First-principles data

Q: What does r2SCAN+D3(BJ) give for a nanosheet of V2CdBr6?
A: The largest single-site spin moment (m_max) is 2.714 μ_B.

Task: estimate the optB86b-vdW result for a (100)-oriented YNi4Sb2 surface (P4_2/mnm) (11.1 Å thick) (remark: doubtful: it includes the strain energy of another functional's geometry).
Answer: surface energy γ 1.43 J/m^2

Task: estimate the HSEsol result for TaNi2Ge3 (P4/mmm).
Answer: N(E) within ~0.4 eV of EF 0.444 states/eV per atom

Q: What does optB88-vdW give for a neutral vacant osmium site (Va_Os) in HfOsAs (P31m) (27-atom supercell, elemental reference states) (remark: doubtful: it includes the strain energy of another functional's geometry)?
A: The defect formation enthalpy ΔHf is -0.80 eV.

Q: What does PBEsol give for a (100)-oriented Zn5STe4 surface (Imm2) (6.3 Å thick)?
A: The ionization energy is 5.36 eV.

Task: estimate the r2SCAN+rVV10 result for a nanosheet of Na2H6PtO6 (P-3) (number of layers: 2).
Answer: ionization energy 4.93 eV

Q: What does PET-MAD-S 1.6 (machine-learned potential) give for Nb2V3Al (R-3m)?
A: The mean atomic volume is 15.5 Å³ per atom.

In experiments on LaCr4Cu3O12 (Im-3), a = 7.311 Å (5 K, neutron powder diffraction).
Task: estimate the r2SCAN result for LaCr4Cu3O12 (Im-3) (remark: doubtful).
Answer: a-axis length 7.305 Å

Task: estimate the PET-OMat-S (machine-learned potential) result for MnAu6Ag2 (C2/m).
Answer: minimum optical phonon frequency ω_min at the Γ point (imaginary modes negative) 44.50 1/cm

Task: estimate the PET-OMat-S+D3(BJ) (machine-learned potential) result for Sr3SSe2 (P-3m1).
Answer: formation energy -2.18 eV per atom

When undoped BiTaO4 (P-1) is measured, the band gap is 3.06 eV (powder, UV-vis diffuse reflectance).
Task: estimate the DD-RSH-CAM result for a lanthanum-on-tantalum substitution (La_Ta) (site 1 of 2) in triclinic BiTaO4 (1 out of 4) (remark: doubtful).
Answer: theoretical largest energy gap near the Fermi level 2.914 eV

Task: estimate the HSE06 result for BaCuSn (P6_3/mmc).
Answer: N(E) within ~0.4 eV of EF 0.559 states/eV per atom

Task: estimate the r2SCAN+SOC result for MoRu2Al (P4/mmm) (remark: doubtful: it includes the strain energy of another functional's geometry).
Answer: formation energy -0.40 eV per atom

Q: What does HSE06 give for Mg2GaAlIn2O8 (Cm)?
A: The median optical excitation energy is 11.82 eV and the alloy formation enthalpy from the R3m parent compounds Mg2GaAl3O8 and Mg2GaIn3O8 is 42.55 meV atom⁻¹.

Q: What does r2SCAN+rVV10 give for a ruthenium-on-silicon substitution (Ru_Si) in C40 CrSi2 (1 out of 18)?
A: The energy of substitution is 2.31 eV.

Q: What does PBEsol give for Mn3Fe2Co2 (R3m)?
A: The mean atomic volume is 10.1 Å³ per atom.

Q: What does HSE06 give for a neutral vacant tin site (Va_Sn) (site 3 of 3) in La2Pd3InSn4 (P-4m2) (supercell of 30 atoms)?
A: The N(E) within ~0.4 eV of EF is 0.380 states/eV per atom.

Q: What does PBEsol give for Hg substituting for Al (next to 7 Al and 5 W) in W2MoAl8 (C2/m) (1 in 24)?
A: The energy of substitution is 1.82 eV.

Task: estimate the optB88-vdW result for a (110) thin film of Rh8Pt (approximately 11 Å thick, {100} in cubic notation, with gold replacing the outermost rhodium).
Answer: workfunction 5.63 eV

Q: What does r2SCAN give for GdYNb2O8 (I-4m2)?
A: The formation energy is -3.38 eV per atom.

Task: estimate the r2SCAN result for a (001)-oriented AuSnSb surface (Pbca) (13.1 Å thick).
Answer: average nearest-neighbour interatomic distance 2.699 Å, slab thickness between the outermost nuclei 11.07 Å and minimum distance between any two atoms 2.687 Å

Q: What does PBEsol give for a (100)-oriented PtCuAl4 surface (C2/m) (6.7 Å thick)?
A: The workfunction is 4.33 eV.

Task: estimate the MACE-MPA-0 (machine-learned potential) result for BeHg3Te4 (I-42m).
Answer: K0 37 GPa

Q: What does rev-vdW-DF2 give for a (110) film of Ca5Zn4Ge (about 10 Å thick (on the ordered crystal's own axes), with Mg for the outermost Ca)?
A: The N(E) within ~0.2 eV of EF is 0.530 states/eV per atom.

Task: estimate the SOGGA result for a neutral vacant potassium site (Va_K) in K2VFCl4 (P4/mmm) (supercell of 32 atoms).
Answer: N(E) within ~0.4 eV of EF 0.466 states/eV per atom, electron spin polarization in an energy window around EF 100 %, total spin magnetic moment of the cell 7.003 μ_B and largest single-site spin moment (m_max) 1.621 μ_B

Q: What does LDA give for LaBiO4 (C2/c) (remark: doubtful: it includes the strain energy of another functional's geometry)?
A: The formation energy is -2.31 eV per atom.

Q: What does r2SCAN+rVV10 give for a neutral W interstitial in NbW3S6Se2 (P-6m2) (36-atom cell, from the pure elements)?
A: The defect formation enthalpy ΔHf is 1.89 eV.

Q: What does PBEsol give for a (10-10)-oriented MnCoGe surface (P6_3/mmc) (10.4 Å thick)?
A: The magnetic moment per atom is 1.07 μ_B/atom.

Q: What does HSE06 give for a (11-20)-oriented CaCoNi2Ga4 surface (R-3m) (8.0 Å thick)?
A: The workfunction is 4.16 eV.

Q: What does r2SCAN+rVV10 give for a cobalt-on-tin substitution (Co_Sn) in 1T-SnSe2 (1 out of 9)?
A: The a-axis length is 3.816 Å, the lattice constant c is 6.014 Å, the average bond length at the dopant site (6 nearest neighbors) is 2.429 Å and the volume change per atom is -3.735 %.

Task: estimate the MS1 result for a neutral vacant lead site (Va_Pb) (next to 1 S, 2 Se and 3 Te) in Pb4SSeTe2 (P2/m) (32-atom supercell, elemental reference states) (remark: doubtful: it includes the strain energy of another functional's geometry).
Answer: defect formation enthalpy ΔHf 2.13 eV

Task: estimate the r2SCAN result for Hf3PtCu2Zn3 (P31m).
Answer: N(E) within ~0.4 eV of EF 0.647 states/eV per atom